We ran DFT (r2SCAN) on Th6Mn23-type Lu₆Fe₂₃ and found that its volume is 15 Å^3/atom.
We ran r2SCAN+rVV10 on Sn4As3 [R-3m] and found that its volume is 25 Å^3/atom. Measurements on Sn4As3 (R-3m) find a volume of 24.76 Å³/atom (diffraction).
When SiSe [Pmna, No. 53] is calculated with r2SCAN+rVV10, the volume is 27 Å^3/atom.
We ran hybrid DFT (HSE06) on aeschynite-type CaTa₂O₆ and found that its volume is 12 Å^3/atom. Experiment gives it a volume of 12.41 Å³/atom (diffraction).
When Hf₂Te₃ [R-3, No. 148] is calculated with r2SCAN+rVV10, the volume is 28 Å^3/atom.
When ScNi₄In [F-43m, No. 216] is calculated with r2SCAN+rVV10, the volume is 13 Å^3/atom.
We ran DFT (r2SCAN) on YSbSe3 [R3m] and found that its volume is 29 Å^3/atom.
When HgSb₂ [I4₁22, No. 98] is calculated with r2SCAN+rVV10, the volume is 32 Å^3/atom.
When Rb₃ScV₂O₈ [P-3m1, No. 164] is calculated with DFT (r2SCAN), the volume is 16 Å^3/atom.
We ran r2SCAN+rVV10 on Ba₂PdCu [R3m, No. 160] and found that its volume is 36 Å^3/atom.
When La₂SbN [P4/nmm, No. 129] is calculated with r2SCAN+rVV10, the volume is 27 Å^3/atom.
When ScHf₂N₃ [C2/m, No. 12] is calculated with DFT (r2SCAN), the volume is 11 Å^3/atom.